Calculated properties

Crystal & Space group & System & Functional & Result & expt. \\
\hline
GaAsO4 (gallium orthoarsenate) & C222_1 & - & r2SCAN meta-GGA & volume per atom 14.8 Å3/atom & GaAsO4 (P3121): volume = 13.63 Å³/atom (293 K, diffraction) \\
strontium niobium oxide (SrNb6O16) & Amm2 & n-type carriers & HSE06+SOC & Seebeck coefficient at 900 K and a carrier concentration of 1e+18 cm⁻³ -692 μV K⁻¹; Seebeck coefficient at 900 K and a carrier concentration of 1e+19 cm⁻³ -494 μV K⁻¹; Seebeck coefficient at 900 K and a carrier concentration of 1e+20 cm⁻³ -297 μV K⁻¹; Seebeck coefficient at 900 K and a carrier concentration of 1e+21 cm⁻³ -114 μV K⁻¹ & - \\